Task: estimate the PBE result for NbVS4 (P-6m2, No. 187) (remark: doubtful: it includes the strain energy of another functional's geometry).
Answer: ΔH_f -0.94 eV per atom

Task: estimate the GFN1-xTB (tight binding) result for ordered Si0.5Sn0.5 (R-3m, No. 166) (under biaxial strain of +2% in the (11-20) plane).
Answer: mean atomic volume 27.8 Å³ per atom

Task: estimate the LDA+U result for Li3SbNi2O6 (C2/m, No. 12) (C2/m atomic arrangement with 67% mixed pairs).
Answer: maximum atom-resolved spin moment 1.667 Bohr magnetons
Experimentally, Li3SbNi2O6 (C2/m) has an ordered moment of 1.62 μB (for Ni, low-temperature neutron powder diffraction).

Task: estimate the PBEsol result for Fe5Co2Ni3 (P4/mmm, No. 123) (shear strain of +3.38% between the [001] and [110] directions).
Answer: DOS within ~0.2 eV of E_F 0.944 states/eV per atom, spin polarization P close to the Fermi level -30.64 %, maximum atom-resolved spin moment 2.546 Bohr magnetons, E(ε) − E(0) 5.061 meV per atom and shear stress τ 4.389 GPa